{"compound": "monoclinic KNiO2", "space_group": "#12", "method": "r²SCAN+U", "ΔHf [eV/atom]": -1.25}
{"compound": "triclinic CuZn2(AsO4)2", "space_group": "#2", "method": "r2SCAN meta-GGA", "ΔHf [eV/atom]": -1.40}
{"compound": "SrBe2F6", "space_group": "P2", "method": "r²SCAN0", "ΔHf [eV/atom]": -3.82}
{"compound": "tetragonal vanadium(II) fluoride", "space_group": "#136", "method": "DFT (PBE)", "mean atomic volume [A^3/atom]": 12.7, "experiment": "volume 12.44 Å³/atom (diffraction)"}
{"compound": "Na2TlTaTe4", "space_group": "I-42m", "method": "r²SCAN+rVV10", "mean atomic volume [A^3/atom]": 32.8}
{"compound": "Ba2AuN", "space_group": "P63/mmc", "method": "HSE06 hybrid DFT", "theoretical direct band gap [eV]": 1.25}
{"compound": "orthorhombic GdTe2O5Cl", "space_group": "#63", "method": "r²SCAN+rVV10", "density ρ [g/cc]": 5.23, "formation energy ΔEcp relative to the most competing phases [meV per atom]": 192, "E_coh [eV/atom]": 4.50}
{"compound": "monoclinic Na2ZnSiS4", "space_group": "#7", "method": "HSEsol", "theoretical energy gap [eV]": 4.31}
{"compound": "cubic K2LaIO6", "space_group": "#225", "method": "r2SCAN meta-GGA", "density ρ [g/cc]": 4.79, "formation energy ΔEcp relative to the most competing phases [meV per atom]": -58, "E_coh [eV/atom]": 4.26}
{"compound": "CuPt-ordered InAlP2", "space_group": "R3m", "method": "HSEsol", "mean atomic volume [A^3/atom]": 22.5}
{"compound": "monoclinic copper monotelluride", "space_group": "#14", "method": "r²SCAN+rVV10", "bulk modulus K [GPa]": 57}
{"compound": "monoclinic dibromogermane", "space_group": "#15", "method": "rev-vdW-DF2", "density ρ [g/cc]": 3.31}
{"compound": "LiMnMo2ReO11", "space_group": "P3", "method": "r²SCAN+U", "ΔHf [eV/atom]": -1.99}
{"compound": "monoclinic Sr2InIrO6", "space_group": "#14", "method": "r2SCAN meta-GGA", "net spin moment [μB per atom]": 0.00}
{"compound": "ZrReP", "space_group": "Pnma", "method": "DFT (PBE)", "elastic shear modulus [GPa]": 105, "Young modulus [GPa]": 271}
{"compound": "cubic TlAuCl6", "space_group": "#216", "method": "r2SCAN meta-GGA", "density ρ [g/cc]": 4.26, "formation energy ΔEcp relative to the most competing phases [meV per atom]": 156, "E_coh [eV/atom]": 2.15}
{"compound": "CdFe2O4 spinel ferrite", "method": "r²SCAN+rVV10", "net spin moment [μB per atom]": 0.00}
{"compound": "rhombohedral KCuZnF6", "space_group": "#166", "method": "r2SCAN meta-GGA", "theoretical direct band gap [eV]": 1.06}
{"compound": "triclinic magnesium aluminum hydride", "space_group": "#1", "system": "nonmagnetic calculation", "method": "vdW-DF-cx", "theoretical direct band gap [eV]": 3.21}
{"compound": "monoclinic KIn(CN2)2", "space_group": "#12", "method": "r2SCAN meta-GGA", "mean atomic volume [A^3/atom]": 15.2}
{"compound": "cubic V2SiO4", "space_group": "#227", "method": "r²SCAN+U", "net spin moment [μB per atom]": 0.00}
{"compound": "La3SmAl2", "space_group": "Fmm2", "method": "the free ion's multiplets", "free-ion μ_eff of the f ion at 300 K [Bohr magnetons]": 1.6}
{"compound": "hexagonal lead(II) iodide", "space_group": "#194", "method": "HSE06 hybrid DFT", "theoretical energy gap [eV]": 2.64, "experiment": "PbI2 (P-3m1): band gap 2.3 eV"}
{"compound": "rhombohedral Ba3Ge2O4Te3", "space_group": "#160", "method": "r²SCAN+rVV10", "mean atomic volume [A^3/atom]": 25.9}
{"compound": "LiZrNF2", "space_group": "R3m", "method": "rev-vdW-DF2", "net spin moment [μB per atom]": 0.00}
{"compound": "monoclinic CsCoFeO4", "space_group": "#5", "method": "r²SCAN+U", "mean atomic volume [A^3/atom]": 18.2}
{"compound": "monoclinic Hg2SnF6", "space_group": "#12", "method": "r2SCAN meta-GGA", "ΔHf [eV/atom]": -2.13}
{"compound": "hexagonal WOsB4", "space_group": "#187", "method": "r2SCAN meta-GGA", "net spin moment [μB per atom]": 0.00}
{"compound": "orthorhombic AgHgSI", "space_group": "#17", "method": "r2SCAN meta-GGA", "mean atomic volume [A^3/atom]": 30.2, "experiment": "AgHgSI (Pmma): volume 29.06 Å³/atom (diffraction)"}
{"compound": "rhombohedral sodium cyanate", "space_group": "#160", "method": "r2SCAN meta-GGA", "ΔHf [eV/atom]": -1.05, "experiment": "formation enthalpy -405 kJ/mol (298.15 K, critically evaluated thermochemical data)"}
{"compound": "rhombohedral Li2Pt2Ga3Sn", "space_group": "#160", "method": "r2SCAN meta-GGA", "filled d-band upper edge position [eV]": -2.46}
{"compound": "CeRu2B2", "space_group": "Fddd", "method": "DFT (PBE)", "ΔHf [eV/atom]": -0.53}